When TaVGe (#74) (under uniaxial strain of -2.4% in the [100] direction) is calculated with HSE06 hybrid DFT, the cell volume per atom is 15 Å^3/atom.

We ran LAK on K₂SrPbGe₂O₇ (#143) and found that its cell volume per atom is 18 Å^3/atom.

We ran HSE06+D3 on C₄H₁₀F₄GeS₂ (#14) and found that its cell volume per atom is 10 Å^3/atom. In the lab, it shows a volume of 10.28 Å³/atom (120 K, diffraction).

When Pb2GeSiP4 (I-4) is calculated with DFT (PBEsol), the cell volume per atom is 22 Å^3/atom.

When ScPt₆Ag (#123) (+0.8% isotropic strain within the (001) plane) is calculated with r2SCAN meta-GGA, the cell volume per atom is 16 Å^3/atom.

When Ce2Ru2Al2C (C2/m) (-1% uniaxial strain along [100]) is calculated with SevenNet-0 (machine-learned potential), the cell volume per atom is 19 Å^3/atom.

We ran MACE-MPA-0 (machine-learned potential) on Fe₄Co₃ (#139) and found that its cell volume per atom is 12 Å^3/atom.

We ran DFT (PBEsol) on Hf₃Zr₃PtSb₂ (#189) and found that its cell volume per atom is 21 Å^3/atom.

When CuCoP2O7 (C2) (at 8 GPa) is calculated with DFT (PBEsol), the cell volume per atom is 10 Å^3/atom. Experiment gives CuCoP2O7 (P1) at ambient pressure a volume of 10.79 Å³/atom (293 K, diffraction).

When AgH₄WNS₄ (#82) is calculated with r2SCAN+D3(BJ), the cell volume per atom is 16 Å^3/atom.

When Sc₃HfCo₄ (#47) (ferromagnetically ordered) is calculated with DFT (PBEsol), the cell volume per atom is 15 Å^3/atom.

When RuPd₂Au₆ (#71) is calculated with PET-OMat-S (machine-learned potential), the cell volume per atom is 17 Å^3/atom.

We ran GFN1-xTB (tight binding) on GaAl5As6 (Pmm2) (+2.4% biaxial strain in the (001) plane) and found that its cell volume per atom is 22 Å^3/atom.

We ran PET-OMat-S (machine-learned potential) on TaV₅Nb (#2) and found that its cell volume per atom is 15 Å^3/atom.

When TiW₅ (#12) is calculated with HSE12s, the cell volume per atom is 16 Å^3/atom.

When W₄Ir₂PtAg (#25) is calculated with PET-MAD-S 1.6 (machine-learned potential), the cell volume per atom is 15 Å^3/atom.

When Sc₂Au₄Cd₃ (#164) is calculated with HSE06 hybrid DFT, the cell volume per atom is 19 Å^3/atom.

When HfNbSi₂C₄ (#156) is calculated with r2SCAN meta-GGA, the cell volume per atom is 13 Å^3/atom.

When TbPtP (#216) is calculated with PET-OMat-S (machine-learned potential), the cell volume per atom is 21 Å^3/atom.

We ran DFT (PBEsol) on Pt₂Al (#62) (-1.2% isotropic strain within the (010) plane) and found that its cell volume per atom is 14 Å^3/atom.

We ran PET-OMAD-S (machine-learned potential) on NbWC₂ (#25) (under uniaxial strain of +1% in the [100] direction) and found that its cell volume per atom is 11 Å^3/atom.

When IGZO (#160) (+1.5% isotropic strain within the (11-20) plane) is calculated with r2SCAN meta-GGA, the cell volume per atom is 12 Å^3/atom.

We ran r2SCAN+rVV10 on TaNi (#62) and found that its cell volume per atom is 14 Å^3/atom.

When CsReCl₆ (#166) (under an applied pressure of 3 GPa) is calculated with DFT (PBEsol), the cell volume per atom is 26 Å^3/atom.